Calculated properties

- ordered Mg0.5Hg0.5S in Cm, (010) surface plane, film thickness 9.4 Å: WC (remark: doubtful: it includes the strain energy of another functional's geometry) surface energy per unit area 0.54 J/m^2
- delafossite silver indium oxide in R-3m, Zr_In defect, 1 in every 7 substituted: HSE06 substitution energy -4.43 eV
- Sn2GeSi11 in Cm, V_Si^{×} defect (site 11 of 11), 42-atom supercell: HSE06 (remark: doubtful: a hybrid seldom loses a moment, so this one has probably kept a false state from its start) theoretical gap between the highest occupied and lowest unoccupied levels 0.000 eV, total spin moment ms of the cell 0.000 μ_B, max. atomic spin moment ms 0.036 μ_B
- Mg3TiNi4 in P4/mmm, Ag_Ni defect (9-fold site), 1 in every 16 substituted: HSE06 (remark: doubtful: it includes the strain energy of another functional's geometry) substitution energy 1.04 eV
- HfTaB4 in P6/mmm: HISS DOS within ~0.4 eV of EF 0.195 states/eV per atom
- Sr2TiPtO6 in I4/m, (100) surface plane, film thickness 11.0 Å: HISS (remark: doubtful: it includes the strain energy of another functional's geometry) surface energy per unit area 1.49 J/m^2
- ZrCu2Sn in P63/mmc, Hf_Zr defect, 1 in every 8 substituted: r2SCAN unit-cell parameter a 4.291 Å, c lattice constant 8.432 Å, average nearest-neighbor distance at the 14-coordinate dopant site 2.998 Å, ΔV/V (per-atom volumes) -0.204 %
- Rb3NaBe2F8 in P-3m1, Li substituting for Be, 25% Li: TASK total spin moment ms of the cell 1 μ_B, max. atomic spin moment ms 0.233 μ_B
- CuSe2Cl in P21/c, two-dimensional crystal, number of layers: 5: HSE06+D3(BJ) theoretical energy gap 1.57 eV [experimental value: bulk CuSe2Cl (P21/c): band gap 1.45 eV]
- LuSeO3F in P21/m, Br substituting for O (3-fold site), 1 in 12: PBEsol total spin moment ms of the cell 1 μ_B
- MgRuFeP2 in I-4m2, Co_Ru defect, 1 in every 5 substituted: PBEsol substitution energy -0.23 eV
- V8Co in I4/mmm, (110) surface plane, film thickness 6.2 Å: r2SCAN surface energy per unit area 3.02 J/m^2
- Mg3Zr in P63/mmc, V_Mg^{×} defect, 24-site supercell, μ_Zr at the Zr-rich limit: HSE06 (remark: doubtful: it includes the strain energy of another functional's geometry) E_f 2.14 eV
- strontium thioaluminate in Cccm, Sr_Al^{×} defect, 28-atom supercell: SOGGA (remark: doubtful) total spin moment ms of the cell 0.500 μ_B, max. atomic spin moment ms 0.126 μ_B
- Pd2Ag2Al in I4/mmm, (110) surface, 4.1 Å film: HSEsol theoretical energy gap 0.00 eV
- MgZnSi2As4 in Ama2: PBEsol Debye temperature from elastic wave velocities 289.9 K
- TiAuIn2 in P4/mmm, Ga substituting for In, 1 in 16: HSE06 substitution energy -0.20 eV
- Ti5Mo3C2N2 in C2, B_C defect (next to 3 Mo and 3 Ti), 1 in every 6 substituted: PET-OMAD-S (machine-learned potential) substitution energy 0.79 eV
- Ag2GaS3 in Cc, P_S defect (site 3 of 3), 1 in every 24 substituted: r2SCAN DOS within ~0.4 eV of EF 0.525 states/eV per atom
- Cr2AgS4 in C2/m, (001) surface plane, film thickness 10.5 Å: PBEsol work function Φ 5.19 eV
- BaRhPt2Ga4 in R-3m, V_Rh^{×} defect, 32-atom supercell: r2SCAN mean outward NN displacement Δr around the defect -0.060 Å, displacement d_max of the most displaced host atom 0.134 Å
- Mg2Rh3In in P4/mmm: PET-OMat-S (machine-learned potential) V/N 15.8 A^3/atom
- L21 ZrCu2In: r²SCAN+SOC DOS within ~0.2 eV of EF 0.313 states/eV per atom, avg. Fermi velocity vF 7.312 10⁵ m/s
- Cu2GeS3 in Imm2, Bi substituting for Ge, 1 in 5: r2SCAN substitution energy 0.64 eV